Computed values

WC predicts that thiospinel zinc thiochromite (uniaxial [001] strain of -0.5%) has a largest spin moment on one atom of 3.046 μB.

DFT (PBE) gives Pb5HgS6 (space group P-6m2) (remark: doubtful: the gap is so narrow that the bands may be inverted) a hole mass (harmonic mean over directions) of 0.252 m_e.

DFT (PBEsol) predicts that V2MoRu (space group Fm-3m) (1.5 GPa) has a density of states within about 0.2 eV of the Fermi level of 0.522 states/eV per atom.

mBJ predicts that SnGeO3 (space group Amm2) has a mean electron mass of 0.40 m_e.

DFT (PBEsol) predicts that Ti3Co3Ge2Si (space group P-62m) (+0.5% biaxial strain parallel to (0001)) has a spin polarisation near the Fermi level of 6.18 %, a largest spin moment on one atom of 0.162 μB, an energy relative to the unstrained cell of 0.326 meV/atom and a mean in-plane stress, positive in tension of 1.112 GPa.

DFT (PBEsol) predicts that FeNi3Si8 (space group Cmmm) has a density of 4.950 g/cm³, a mean distance to the nearest neighbour of 2.292 Å, a lattice constant a of 7.583 Å, a lattice constant b of 10.70 Å, a lattice constant c of 3.776 Å and a mean distance from the Fe site to its 8 nearest neighbours of 2.281 Å.

DFT (PBEsol) gives Fe2AsSb (space group Amm2) a net moment of 0.51 μB/atom.

DFT (PBEsol) predicts that GeSi3 (space group R3m) (remark: without LO-TO splitting) has a top optical phonon of 491 cm-1. Measurements on Si0.75Ge0.25 (diamond-type random alloy, Fd-3m) find a highest zone-centre phonon of 502 cm⁻¹ (film, 300 K, Raman scattering).

DFT (LDA) predicts that ScCu2AlO4 (space group C2/m) has a volume of 11.0 Å³/atom.

hybrid DFT (HSE06) gives WMo3Se2Te6 (space group P3m1) a calculated band gap of 0.63 eV.

DFT (r2SCAN) predicts that NiCo2Se4 (space group Fd-3m) (-3% biaxial strain parallel to (001)) has a density of states within about 0.4 eV of the Fermi level of 0.453 states/eV per atom.

PET-OMAD-S+D3(BJ) (machine-learned potential) predicts that Sc2InN3 (space group Immm) has a volume of 11.3 Å³/atom.